Simulation summary

MnSc₂VO₆ in P1, No. 1 by hybrid DFT (HSE06) → ε∞ 4.90, refractive index (RI) 2.21, birefringence Δn 0.151, electronic zero-frequency reflectivity R(0) 0.143, optical polarizability 15.0 Å³ per formula unit
AlCl₃ in C2/m, No. 12 by r2SCAN+rVV10 → average volume per atom 22.1 Å³/atom; vs measured: volume 22.09 Å³/atom (diffraction)
ordered CuIn₀.₅Al₀.₅SeS in P1, No. 1 by DFT (r2SCAN) (remark: signs depend on the cell's orientation) → ionic part of the EO coefficient r41 1.12 pm/V, ionic part of the EO coefficient r52 1.12 pm/V, ionic part of the EO coefficient r63 1.10 pm/V, ionic part of the EO coefficient r51 0.12 pm/V, ionic part of the EO coefficient r11 -0.05 pm/V, ionic part of the EO coefficient r13 0.18 pm/V
wurtzite MgO in P63mc, at 300 K by DFT (r2SCAN) → median mean free path (MFP) of heat-conducting phonons 64 nm, κ-weighted median phonon speed 5.0 km s⁻¹, κ-weighted median phonon relaxation time 11 ps
ZnCN₂ in R3̄m, No. 166, holes by HSE06 + SOC → Seebeck coefficient at 900 K and a carrier concentration of 1e+18 cm⁻³ 822 uV/K, Seebeck coefficient at 900 K and a carrier concentration of 1e+19 cm⁻³ 624 uV/K, Seebeck coefficient at 900 K and a carrier concentration of 1e+20 cm⁻³ 425 uV/K, Seebeck coefficient at 900 K and a carrier concentration of 1e+21 cm⁻³ 227 uV/K
GeO2 in C2, electrons by r2SCAN + SOC → Seebeck coefficient at 300 K and a carrier concentration of 1e+18 cm⁻³ -400 uV/K, Seebeck coefficient at 300 K and a carrier concentration of 1e+19 cm⁻³ -210 uV/K, Seebeck coefficient at 300 K and a carrier concentration of 1e+20 cm⁻³ -67 uV/K
Ga2SnTe in I-42d by r2SCAN+rVV10 → phonon contribution to the Helmholtz free energy (T = 50 K) 24 meV per atom, phonon contribution to the Helmholtz free energy (T = 100 K) 17 meV per atom, phonon contribution to the Helmholtz free energy (T = 200 K) -8 meV per atom, phonon contribution to the Helmholtz free energy (T = 298 K) -45 meV per atom, phonon contribution to the Helmholtz free energy (T = 600 K) -201 meV per atom, phonon contribution to the Helmholtz free energy (T = 1000 K) -467 meV per atom
PbZrO₃ in R3̄, No. 148, electron transport by r2SCAN + SOC → Seebeck coefficient at 600 K and a carrier concentration of 1e+18 cm⁻³ -755 uV/K, Seebeck coefficient at 600 K and a carrier concentration of 1e+19 cm⁻³ -557 uV/K, Seebeck coefficient at 600 K and a carrier concentration of 1e+20 cm⁻³ -358 uV/K, Seebeck coefficient at 600 K and a carrier concentration of 1e+21 cm⁻³ -162 uV/K
CdVO₃ in Pnma, No. 62, evaluated at temperature T = 600 K by r2SCAN+U → cubic-to-harmonic force ratio in percent at classical thermal displacements 23, percentage share of four-phonon interactions in the scattering of heat-conducting phonons 19, off-diagonal contribution to lattice thermal conductivity in percent 21
Nb2SnC MAX phase in P63/mmc by PBEsol + SOC → λ 0.40, relative contribution of the three lowest phonon branches to λ 14 %, SC transition temperature (Tc) 0.44 K, superconducting critical temperature Tc (anisotropic calculation) 0.57 K, McMillan superconducting critical temperature 0.51 K, Allen–Dynes Tc 0.52 K; vs measured: superconducting temperature 7.8 K
Ca₃Te₂S in P3̄m1, No. 164 by r2SCAN + SOC → undoped electrical conductivity over relaxation time along the a axis at 900 K 0.00070 ×10¹⁸ per Ω m s, conductivity-to-relaxation-time ratio (undoped, c direction, 900 K) 0.00043 ×10¹⁸ per Ω m s
Sr6TeSe2S3 in C2/m, electrons by r2SCAN + SOC → Seebeck coefficient at 300 K and a carrier concentration of 1e+18 cm⁻³ -492 uV/K, Seebeck coefficient at 300 K and a carrier concentration of 1e+19 cm⁻³ -296 uV/K, Seebeck coefficient at 300 K and a carrier concentration of 1e+20 cm⁻³ -123 uV/K, Seebeck coefficient at 300 K and a carrier concentration of 1e+21 cm⁻³ -26 uV/K
Ba3Ge6O9N4 in P3, holes by r2SCAN + SOC (remark: The holes are so heavy that they may hop rather than move in bands, which the calculation assumes) → Seebeck coefficient at 300 K and a carrier concentration of 1e+18 cm⁻³ 765 uV/K, Seebeck coefficient at 300 K and a carrier concentration of 1e+19 cm⁻³ 566 uV/K, Seebeck coefficient at 300 K and a carrier concentration of 1e+20 cm⁻³ 367 uV/K, Seebeck coefficient at 300 K and a carrier concentration of 1e+21 cm⁻³ 165 uV/K
Al₄As₂O₉ in Pbam, No. 55 by DFT (r2SCAN) → max. phonon frequency 1028 1/cm, highest LO phonon frequency at Γ 1028 1/cm, first moment of the normalized phonon density of states 453 1/cm, Debye temperature ΘD based on the mean phonon frequency ⟨ω⟩ 870 K, maximum phonon gap 85 1/cm, ZPVE 84.3 meV per atom
Zr₂Ni₂GaBi in I4̄2d, No. 122, electron transport by HSE06 + SOC → Seebeck coefficient at 600 K and a carrier concentration of 1e+18 cm⁻³ -518 uV/K, Seebeck coefficient at 600 K and a carrier concentration of 1e+19 cm⁻³ -416 uV/K, Seebeck coefficient at 600 K and a carrier concentration of 1e+20 cm⁻³ -229 uV/K, Seebeck coefficient at 600 K and a carrier concentration of 1e+21 cm⁻³ -76 uV/K
Sr₂HoNbO₆ in P2₁/c, No. 14, evaluated at temperature T = 300 K by DFT (r2SCAN) → frequency at which the normalised accumulated lattice thermal conductivity for 100 nm crystallites reaches 50% 72 1/cm, frequency at which the normalised accumulated lattice thermal conductivity for 100 nm crystallites reaches 90% 223 1/cm
ZnPdPt₂O₆ in Cmmm, No. 65, evaluated at temperature T = 300 K by DFT (r2SCAN) → a-axis phonon thermal conductivity κph 19 W/(m·K), lattice thermal conductivity along the b axis 14 W/(m·K), LTC along the c-axis 29 W/(m·K)
Sr₂Bi₂Te₅ in P3̄m1, No. 164 by r2SCAN+rVV10 → per-axis rms displacement of Sr atoms from equilibrium at 0 K 0.045 Å, per-axis rms displacement of Bi atoms from equilibrium at 0 K 0.039 Å, per-axis rms displacement of Te atoms from equilibrium at 0 K 0.041 Å
monoclinic GeAs in C2/m, No. 12, electron transport by HSE06 + SOC → max. power factor/τ (Seebeck magnitude ≥ 100 μV/K, T = 600 K) 55 ×10¹⁰ W/(m K² s)
double perovskite Ca₂FeTaO₆ by hybrid DFT (HSE06) → ε∞ 4.52, refractive index (RI) 2.13, birefringence Δn 0.014, electronic zero-frequency reflectivity R(0) 0.130, optical polarizability 15.1 Å³ per formula unit
ZnAs₂ in P2₁/c, No. 14 by DFT (r2SCAN) (remark: without LO-TO splitting) → ω_max(Γ) 271 1/cm
SrNbAsO₆ in P312, No. 149 by DFT (r2SCAN) → centre of the most intense infrared absorption band 465 1/cm, intensity of the strongest IR band 3136 km/mol, sum of IR intensities 8324 km/mol, highest polar LO phonon frequency 732 1/cm
AuSn₂ in Pbca, No. 61 by DFT (r2SCAN) → Au–Sn nearest-neighbor distance 2.75 Å
SrPd₂Al in Pmmn, No. 59 by DFT (r2SCAN) → highest phonon energy ħω_max 41 meV
Lu₃RuO₇ in Amm2, No. 38, evaluated at temperature T = 300 K by DFT (r2SCAN) → cubic-to-harmonic force ratio in percent at classical thermal displacements 15, percentage share of four-phonon interactions in the scattering of heat-conducting phonons 9, off-diagonal contribution to lattice thermal conductivity in percent 17
AgInP₂Se₆ in P3̄1c, No. 163 by DFT (r2SCAN) → electron-phonon contribution to the band gap temperature coefficient at 300 K (fixed lattice) -0.40 meV/K, electron-phonon zero-point renormalization of the band gap (fixed lattice) -77 meV, explicit electron-phonon contribution to the Eg shift at 300 K (zero-point plus thermal) -162 meV
MgNiCoF6 in P-31c, at 300 K by r2SCAN+U → intragrain lattice thermal conductivity along a for a grain size of 100 nm 6.0 W/(m·K), b-axis lattice thermal conductivity of a single 100 nm grain 6.0 W/(m·K), phonon thermal conductivity in the c direction inside one 100 nm grain 5.4 W/(m·K)
MgV₅O₁₂ in P1, No. 1 by r2SCAN+U and HSE06 → centre of the most intense infrared absorption band 667 1/cm, intensity of the strongest IR band 5801 km/mol, sum of IR intensities 22989 km/mol, highest polar LO phonon frequency 1041 1/cm
orthorhombic RuB₂, electron transport by HSE06 + SOC → Seebeck coefficient at 300 K and a carrier concentration of 1e+18 cm⁻³ 1 uV/K, Seebeck coefficient at 300 K and a carrier concentration of 1e+19 cm⁻³ 1 uV/K, Seebeck coefficient at 300 K and a carrier concentration of 1e+20 cm⁻³ 1 uV/K, Seebeck coefficient at 300 K and a carrier concentration of 1e+21 cm⁻³ 1 uV/K
RbAsF₆ in R3̄, No. 148, holes by r2SCAN + SOC (remark: The holes are so heavy that they may hop rather than move in bands, which the calculation assumes) → Seebeck coefficient at 900 K and a carrier concentration of 1e+18 cm⁻³ 938 uV/K, Seebeck coefficient at 900 K and a carrier concentration of 1e+19 cm⁻³ 740 uV/K, Seebeck coefficient at 900 K and a carrier concentration of 1e+20 cm⁻³ 541 uV/K, Seebeck coefficient at 900 K and a carrier concentration of 1e+21 cm⁻³ 342 uV/K
Ba₂CaSi₄B₂O₁₄ in I4̄2m, No. 121 by DFT (r2SCAN) → mean on-site force constant Φii of Ba 91 N/m, mean on-site force constant Φii of Ca 145 N/m, mean on-site force constant Φii of Si 771 N/m, mean on-site force constant Φii of B 486 N/m, mean on-site force constant Φii of O 355 N/m
Mg2MnO4 in Cmmm, at 300 K by r2SCAN+U → intragrain lattice thermal conductivity along a for a grain size of 100 nm 9.6 W/(m·K), b-axis lattice thermal conductivity of a single 100 nm grain 8.2 W/(m·K), phonon thermal conductivity in the c direction inside one 100 nm grain 27 W/(m·K)